Simulation summary

Within r2SCANh, Li2Ti6O13 (lithium titanium oxide) (C2/m) is found to have a calculated E_gap of 4.35 eV. Experimentally, Li2Ti6O13 (C2/m) has a band gap of 3.52 eV (powder).

Within r2SCAN, Fe7Pt6 (R-3m) is found to have a net magnetization of 1.71 μB/atom.

Within optB86b-vdW, SrSn3Se4 (strontium tin selenide) (Pm) is found to have a calculated E_gap of 0.00 eV.

Within phonons alone in r2SCAN, at 300 K, Ti3N2 (titanium nitride) (R-3c) is found to have an electronic mean free path ℓ at room temperature from r²SCAN, with any spin–orbit coupling correction included of 4.9 nm and a ρ_ph(300 K) of 44.70 uOhm cm.

Rb2Cd3O4 (rubidium cadmium oxide) (Cm) was studied in r2SCAN, where its shear modulus G equals 18 GPa and its elastic modulus equals 48 GPa.

Within HSE06, LiBC (I4/mcm) is found to have a volume per atom of 8.8 Å³/atom.

Within r2SCAN, Ca2La intermetallic (Cmcm) is found to have a net magnetization of 0.30 μB/atom.

Within r2SCAN+rVV10, Na2PdSe2 (sodium palladium selenide) (Cmc21) is found to have a κ_ph,a (300 K, r2SCAN BTE) of 3.79 W/m-K, a κ_L along b at room temperature (r2SCAN, phonon BTE) of 0.95 W/m-K, a κ_L along c at room temperature (r2SCAN-BTE) of 0.77 W/m-K, a phonon mean free path at 50% cumulative lattice thermal conductivity at room temperature (BTE, r2SCAN) of 10.6 nm, an isotope-pure κ_ph at room temperature, averaged over directions (BTE, r2SCAN) of 1.85 W/m-K and a four-phonon scattering rate of heat-carrying phonons normalized to their total rate at room temperature (Boltzmann equation, r2SCAN functional) of 14.0 %.

Within r2SCAN+rVV10, a (111) slab of TbScTe (terbium scandium telluride) (P4/nmm) is found to have a WF of 3.08 eV.

Within r2SCAN, YMoN2 (yttrium molybdenum nitride) (P-1) is found to have a r2SCAN high-frequency relative permittivity of 20.81.

Within r2SCAN, a (20-1) slab of Ca4Cu intermetallic (C2/m) is found to have a surface energy per unit area of 0.49 J/m2.

A (011) slab of Na2TeO3 (P21/c) was studied in r2SCAN, where its surface energy per unit area equals 0.24 J/m2.